HSE06 gives rutile TiO2 in P42/mnm (+2% uniaxial strain along [100]) a computed band gap E_g of 3.43 eV. Measurements on unstrained TiO2 (rutile, P42/mnm) find a band gap of 3.0 eV.
PET-OMAD-S (machine-learned potential) gives Hf3 N7 W1 Zr3 in I4mm (remark: without LO-TO splitting) a maximum zone-center phonon frequency (no LO-TO splitting) of 618 1/cm.
PBE+rVV10L predicts that Mo1 Re1 S4 in Pmma (pressure: 2 GPa) has a density of states within about 0.4 eV of the Fermi energy of 0.404 states/eV per atom.
PBEsol gives yavapaiite-type BaMoP2O8 (uniaxial strain ∥ [001]: -1%) a length of lattice vector a of 8.409 Å, a b-axis length of 5.285 Å, a c lattice constant of 7.690 Å, a density ρ of 4.122 g cm⁻³, an average nearest-neighbor distance of 1.678 Å and a distance from barium to the closest atom in its first coordination shell of 2.775 Å. When BaMoP2O8 (C2/m) is measured, a = 8.178, b = 5.278, c = 7.802 Å (2 K, high-resolution neutron powder diffraction, on the paper's own axes).